Formula	Symmetry	Case	expt.	Functional	Remark	Result
SnBr$_2$I$_2$	C2/c, #15	at 4.5 GPa	-	rVV10	-	softest optical mode frequency at q = 0 (negative if unstable) 32.65 cm-1
cotunnite-type PbBr2	Pnma	at 4 GPa	-	r²SCAN	without LO-TO splitting	highest-frequency Γ mode without LO–TO splitting 158 cm-1
intermetallic Fe$_4$Ga$_3$	I4/mmm, #139	-	-	GGA-PBEsol	-	heat of formation -0.1 eV per atom
intermetallic NiAg$_4$Sn	C2/m, #12	-	-	r²SCAN	-	heat of formation 0.1 eV per atom
BiAuOTe	Cmme, #67	-	-	GGA-PBEsol	-	DOS within ~0.2 eV of E$_F$ 0.025 states/eV per atom; isotropic shear modulus μ (Hill approximation) 26.51 GPa; Young's modulus E in the Hill approximation 71.64 GPa; Poisson's ratio ν$_H$ in the Hill approximation 0.351; polycrystalline longitudinal sound velocity 3.277 km/s; transverse elastic wave velocity in the polycrystal 1.570 km/s
intermetallic Sc$_3$Zr	P4/mmm, #123	-	-	SCAN+rVV10	-	volume per atom 24 Å3/atom
Co$_2$AlGe$_2$ (cobalt aluminum germanide)	P$\bar{3}$m1, #164	-1% biaxial strain in the (0001) plane	-	SCAN	-	DOS within ~0.2 eV of E$_F$ 0.361 states/eV per atom
epsilon-FeSi-type NiSi	-	-3% biaxial strain in the (001) plane	NiSi (Pnma): highest zone-centre phonon = 398 cm⁻¹ (film, Raman scattering at room temperature)	HSEsol	without LO-TO splitting	highest-frequency Γ mode without LO–TO splitting 414 cm-1
Gd2B	R-3m	-	-	SevenNet-l3i5 (machine-learned potential)	-	heat of formation 0.1 eV per atom
TlSb$_2$O$_4$Br	P4/mmm, #123	-	-	TASK	-	conduction-band effective mass 0.47 mₑ
CsRb$_2$As (cesium rubidium arsenide)	Fm$\bar{3}$m, #225	-	-	SCAN	-	volume per atom 39 Å3/atom
Ti$_2$AlN (titanium aluminum nitride)	R3m, #160	-	-	r²SCAN	-	in-plane ρ$_0$ × λ (⊥ c) 12.70 10⁻¹⁶ Ω m²; ρλ figure of merit for c-axis transport 19.28 10⁻¹⁶ Ω m²
Au2Ag3	Immm	-	-	GGA-PBEsol	-	heat of formation -0.1 eV per atom
MoNbCN	R3m, #160	at 5 GPa	-	r²SCAN	-	DOS within ~0.2 eV of E$_F$ 0.366 states/eV per atom; mean carrier speed at the Fermi energy 5.469 10⁵ m/s
SrInSnH (strontium indium tin hydride)	P3m1, #156	-	-	GW (G₀W₀@HSE06)	-	theoretical bandgap energy 0.9 eV
Cs$_2$TlVSe$_4$ (cesium thallium vanadium selenide)	I$\bar{4}$2m, #121	-0.75% uniaxial strain along [110]	-	GGA-PBEsol	-	softest optical mode frequency at q = 0 (negative if unstable) 31.56 cm-1